First-principles data

According to LDA+SOC, rhombohedral Sb (-1.5% biaxial strain in the (0001) plane, other dimensions held) (remark: doubtful) has a N(E) within ~0.2 eV of E_F of 0.098 states/eV per atom.

At the GGA-PBEsol level, the titanium tantalum carbide TiTaC₂ (R3̄m, rhombohedral) shows a N(E) within ~0.2 eV of E_F of 0.292 states/eV per atom and a mean magnitude of the group velocity on the Fermi surface of 6.787 10⁵ m/s.

According to SCAN, the strontium chromium arsenide SrCr₂As₂ (I4/mmm, tetragonal) has a N(E) within ~0.2 eV of E_F of 0.592 states/eV per atom and a maximum local spin moment of 3.230 μB. When SrCr2As2 (I4/mmm) is measured, the ordered moment is 1.9 μB (polycrystal, for Cr, 12 K, neutron powder diffraction).

At the GGA-PBEsol level, an atomically thin sheet of tantalum sulfide TaS₂ shows a N(E) within ~0.2 eV of E_F of 0.734 states/eV per atom.

According to LDA, GeTeSe4 (Cmmm) (at 6 GPa) (remark: doubtful: the cells may differ in a second way, such as a distortion that only some of them made, so their differences needn't come from the stated change) has a N(E) within ~0.2 eV of E_F of 0.511 states/eV per atom.

At the r²SCAN level, the zirconium tantalum silicide ZrTa₂Si₆ (C222, orthorhombic) (-0.8% biaxial strain in the (010) plane) shows a N(E) within ~0.2 eV of E_F of 0.205 states/eV per atom, an energy relative to the unstrained structure of 2.829 meV/atom and a mean in-plane stress (negative in compression) of -3.806 GPa.

According to GGA-PBE, α-Zr (P63/mmc) (+1% biaxial strain in the (10-10) plane) has a N(E) within ~0.2 eV of E_F of 1.056 states/eV per atom, a mean magnitude of the group velocity on the Fermi surface of 3.227 10⁵ m/s, an energy relative to the unstrained structure of 2.347 meV/atom and a mean in-plane stress (negative in compression) of 1.622 GPa.

At the GGA-PBE level, the sodium antimonide NaSb (P4/mmm, tetragonal) (on the lattice of NaBi) shows a N(E) within ~0.2 eV of E_F of 0.369 states/eV per atom and a mean magnitude of the group velocity on the Fermi surface of 10.75 10⁵ m/s.

At the GGA-PBEsol level, MoPt2-type VNi₂ (-1.5% biaxial strain in the (100) plane, other dimensions held) (remark: doubtful: the average over energy may be far from the value at the Fermi level itself, and can even change the other way) shows a N(E) within ~0.2 eV of E_F of 0.841 states/eV per atom.

At the AM05 level, intermetallic Hf₂Ti₇ (Amm2, orthorhombic) (+3% uniaxial strain along [100]) shows a N(E) within ~0.2 eV of E_F of 0.976 states/eV per atom, an energy relative to the unstrained structure of 10.46 meV/atom and a stress along the uniaxial loading direction (positive for tension) of 6.343 GPa.

At the PBE+U level, the manganese zinc oxide MnZnO₂ (Pmc2₁, orthorhombic) (remark: doubtful) shows a N(E) within ~0.2 eV of E_F of 0.007 states/eV per atom.

At the LDA level, the vanadium titanium carbide VTiC₂ (R3̄m, rhombohedral) shows a N(E) within ~0.2 eV of E_F of 0.391 states/eV per atom and a mean magnitude of the group velocity on the Fermi surface of 4.269 10⁵ m/s.

According to LAK, the calcium nickel arsenide CaNi₂As₂ (I4/mmm, tetragonal) has a N(E) within ~0.2 eV of E_F of 0.465 states/eV per atom.

According to r²SCAN, Cu3Au-type Pt₃Sn (at 4 GPa) has a N(E) within ~0.2 eV of E_F of 0.270 states/eV per atom and a mean magnitude of the group velocity on the Fermi surface of 3.266 10⁵ m/s.

According to optB88-vdW, intermetallic Ti₂Ag (I4/mmm, tetragonal) (on the lattice of Zr2Ag) (remark: doubtful) has a N(E) within ~0.2 eV of E_F of 0.798 states/eV per atom.

According to GGA-PBEsol, the lanthanum lutetium nickel oxide LaLuNi₂O₆ (Imm2, orthorhombic) (spins ferromagnetic) has a N(E) within ~0.2 eV of E_F of 0.372 states/eV per atom, a spin polarisation in the vicinity of the Fermi level of -15.84 % and a maximum local spin moment of 0.222 μB.

At the optB88-vdW level, S2 Te2 W1 Zr1 (P6̄m2, hexagonal) shows a N(E) within ~0.2 eV of E_F of 0.602 states/eV per atom, a Voigt–Reuss–Hill shear modulus of 9.19 GPa, an E_VRH of 25.71 GPa, a C11 of 79.11 GPa, a C12 of 72.38 GPa and a C13 of 15.24 GPa.

According to r²SCAN, the zirconium selenide ZrSe (P6₃/mmc, hexagonal) has a N(E) within ~0.2 eV of E_F of 0.378 states/eV per atom.

At the PBE+D3(BJ) level, the tin telluride SnTe₂ (P6₃mc, hexagonal) (remark: doubtful) shows a N(E) within ~0.2 eV of E_F of 0.521 states/eV per atom.

According to r²SCAN, the titanium niobium nitride Ti₄NbN₅ (I4/m, tetragonal) (+3% biaxial strain in the (001) plane) has a N(E) within ~0.2 eV of E_F of 0.398 states/eV per atom, an energy relative to the unstrained structure of 32.29 meV/atom and a mean in-plane stress (negative in compression) of 16.49 GPa.

According to r²SCAN, Y2AlSi2 (Immm) (-0.75% biaxial strain in the (001) plane) has a N(E) within ~0.2 eV of E_F of 0.432 states/eV per atom, an energy relative to the unstrained structure of 1.368 meV/atom and a mean in-plane stress (negative in compression) of -1.403 GPa.

At the GGA-PBE level, the zirconium titanium nitride Zr₂Ti₃N₅ (C2/m, monoclinic) (+1.5% biaxial strain in the (001) plane, other dimensions held) shows a N(E) within ~0.2 eV of E_F of 0.439 states/eV per atom, an energy relative to the unstrained structure of 8.496 meV/atom and a mean in-plane stress (negative in compression) of 8.382 GPa.

At the revPBE level, Al (Fm-3m) (+1% uniaxial strain along [111]) shows a N(E) within ~0.2 eV of E_F of 0.387 states/eV per atom and a mean magnitude of the group velocity on the Fermi surface of 15.18 10⁵ m/s.

According to PBE+D3(BJ), 1T-TaSe₂ (-3% biaxial strain in the (0001) plane) has a N(E) within ~0.2 eV of E_F of 0.448 states/eV per atom, a mean magnitude of the group velocity on the Fermi surface of 6.437 10⁵ m/s, an energy relative to the unstrained structure of 21.87 meV/atom and a mean in-plane stress (negative in compression) of -5.725 GPa.

At the revPBE level, VNbN2 (P3m1) shows a N(E) within ~0.2 eV of E_F of 0.550 states/eV per atom and a mean magnitude of the group velocity on the Fermi surface of 2.642 10⁵ m/s.

According to rev-vdW-DF2, Mo1 S2 Ta1 Te2 (P6̄m2, hexagonal) (+0.8% uniaxial strain along [0001]) has a N(E) within ~0.2 eV of E_F of 0.716 states/eV per atom, an energy relative to the unstrained structure of 0.101 meV/atom and a stress along the uniaxial loading direction (positive for tension) of 0.359 GPa.

According to r²SCAN, Na2 O3 S3 V2 (R3, rhombohedral) (on the lattice of Na2Ta2O3S3) has a N(E) within ~0.2 eV of E_F of 0.484 states/eV per atom, a spin polarisation in the vicinity of the Fermi level of 56.62 % and a maximum local spin moment of 1.430 μB.

At the rSCAN level, AlB2-type NbB₂ shows a N(E) within ~0.2 eV of E_F of 0.328 states/eV per atom and a mean magnitude of the group velocity on the Fermi surface of 8.523 10⁵ m/s.

According to r²SCAN, intermetallic TaNiAl₂ (I4/mmm, tetragonal) has a N(E) within ~0.2 eV of E_F of 0.774 states/eV per atom and a mean magnitude of the group velocity on the Fermi surface of 2.798 10⁵ m/s.

According to GGA-PBEsol, intermetallic Li₃Mg₂Bi₂ (C2/m, monoclinic) has a N(E) within ~0.2 eV of E_F of 0.293 states/eV per atom.

According to GGA-PBEsol, the chromium selenide Cr₂Se₃ (R3̄, rhombohedral) has a N(E) within ~0.2 eV of E_F of 0.117 states/eV per atom and a maximum local spin moment of 2.508 μB. When Cr2Se3 (R-3) is measured, the ordered moment is 2.6 μB (for Cr, 6.5 K, quoted from the magnetic structure study of Adachi et al.).

According to GGA-PBEsol, the barium lead nickel oxide BaPbNiO₃ (Imm2, orthorhombic) (at 2.5 GPa) (remark: doubtful) has a N(E) within ~0.2 eV of E_F of 0.422 states/eV per atom.